Calculated properties

Within B3LYP, α-PtO2 [P6_3mc] is found to have a calculated minimum direct band gap of 3.882 eV.
Within HISS, cubic CuBC4N4 [P-43m] (+1.2% equibiaxial strain in (111)) is found to have a calculated minimum direct band gap of 5.606 eV.
tetragonal Cd4HgSeTe4 [I-4] (uniaxially strained by -2.4% along [110]) was studied in r2SCAN0+SOC, where its calculated minimum direct band gap equals 1.755 eV, its energy difference ΔE with respect to the unstrained lattice equals 2.109 meV atom⁻¹ and its uniaxial stress (+ tensile, − compressive) equals -0.823 GPa.
Measurements on unstrained SiC (cubic, F-43m) find a smallest direct gap of 6.0 eV (300 K). SiC [P-6m2] (-0.5% uniaxial strain along [11-20]) was studied in HSE06, where its calculated minimum direct band gap equals 2.825 eV.
Within r2SCAN, Mg4Zn3HgAs4 [P1] is found to have a calculated minimum direct band gap of 0.569 eV.
orthorhombic YAt3 [Cmcm] was studied in HSE06+D3(BJ), where its calculated minimum direct band gap equals 2.076 eV, its hole effective mass mh* harmonically averaged over directions equals 0.516 m_0, its Voigt–Reuss–Hill shear modulus equals 14.33 GPa, its isotropic Young's modulus in the Voigt–Reuss–Hill (VRH) scheme equals 36.10 GPa and its Poisson's ratio from the Hill-averaged bulk and shear moduli equals 0.259.
Within evGW@r2SCAN, H2CdO2 [Cm] (+3% biaxial strain in the (001) plane, other dimensions held) is found to have a calculated minimum direct band gap of 4.637 eV.
rhombohedral BaPbTe2 [R3m] was studied in HSE06, where its calculated minimum direct band gap equals 1.939 eV.
Experimentally, unstrained CaF2 (Fm-3m) has a smallest direct gap of 12.1 eV (far-UV reflectance). Within revPBE0, fluorite CaF2 (+2% equibiaxial strain in (110)) is found to have a calculated minimum direct band gap of 10.51 eV.
Ba4As2HBr [R-3m] was studied in r2SCAN+D4, where its calculated minimum direct band gap equals 1.528 eV.
monoclinic LaTe2 [C2/m] (+1.5% uniaxial deformation along [100], cell otherwise fixed) was studied in HSE06, where its calculated minimum direct band gap equals 1.507 eV.
Sc3InN4 [Pmmm] (+2.4% biaxial strain in the (010) plane, other dimensions held) was studied in HSE06, where its calculated minimum direct band gap equals 1.797 eV.
orthorhombic ordered Mg0.5Cd0.5O [Pmmn] (at the lattice parameters of MgZnO2) was studied in vdW-DF-C09, where its calculated minimum direct band gap equals 2.550 eV.
rhombohedral BeCdZn2S4 [R3m] (-3% equibiaxial strain in (0001)) was studied in HSE06, where its calculated minimum direct band gap equals 2.611 eV.
monoclinic PbBe3TeSSe2 [Cm] was studied in HSEsol, where its calculated minimum direct band gap equals 2.557 eV.
Within PBE0, triclinic NiSe6Br2 [P-1] (at the lattice parameters of PdSe6Br2) is found to have a calculated minimum direct band gap of 2.531 eV.
monoclinic InGaSSe [Cm] was studied in r2SCAN+D3(BJ), where its calculated minimum direct band gap equals 0.864 eV.
Within DD-RSH-CAM, orthorhombic FrRb3I4 [Cmmm] is found to have a calculated minimum direct band gap of 6.397 eV.
Within DD-RSH-CAM, rhombohedral PbZrO3 [R-3] is found to have a calculated minimum direct band gap of 5.622 eV.
monoclinic Na2YBiSe4 [P2/m] (at the lattice parameters of Na2AcBiSe4) was studied in r2SCAN, where its calculated minimum direct band gap equals 1.937 eV.
Within HSE06, trigonal Na3In3SeS5 [P31m] (pressurized to 1 GPa) is found to have a calculated minimum direct band gap of 2.933 eV.
monoclinic Cs4AuCuAs2 [C2/m] (uniaxially strained by +0.75% along [100]) was studied in HISS, where its calculated minimum direct band gap equals 1.820 eV.
Within HSE06, trigonal MgZn7S7Se [P3m1] (at the lattice parameters of CdZn7S7Se) is found to have a calculated minimum direct band gap of 2.863 eV.
Within GW (G₀W₀@r2SCAN), MgCdHg2Se4 [I-42m] (-1.6% uniaxial strain along [100]) is found to have a calculated minimum direct band gap of 1.057 eV.
tetragonal NaMgAs [P4/nmm] was studied in TASK, where its calculated minimum direct band gap equals 3.047 eV.
Within GW (G₀W₀@HSE06), trigonal Al2Tl2SSe3 [P3m1] (-1% equibiaxial strain in (0001)) is found to have a calculated minimum direct band gap of 1.901 eV.
triclinic Na2InAsIBr5 [P1] was studied in LDA, where its calculated minimum direct band gap equals 1.343 eV.
Within HSE06+D3, NOBrF4 [I4cm] (at 3 GPa) is found to have a calculated minimum direct band gap of 3.276 eV.
In the lab, Y2S3 (monoclinic, P21/m) shows a band gap of 2.58 eV. Within r2SCAN+D3(BJ)-ATM, rhombohedral Y2S3 [R-3c] is found to have a calculated minimum direct band gap of 3.058 eV.
Within PBEsol0+SOC, Mg7Se2Te5 [R3m] is found to have a calculated minimum direct band gap of 3.023 eV.
As measured, Al0.5In0.5P (alloy, F-43m) has a smallest direct gap of 2.61 eV (film, 6e+17 carriers per cm³, p-type cladding layer in laser structure, photoreflectance). InAlP2 [P3m1] was studied in N12, where its calculated minimum direct band gap equals 1.934 eV.
Within r2SCAN, cubic RbNa2Bi [Fm-3m] is found to have a calculated minimum direct band gap of 0.538 eV.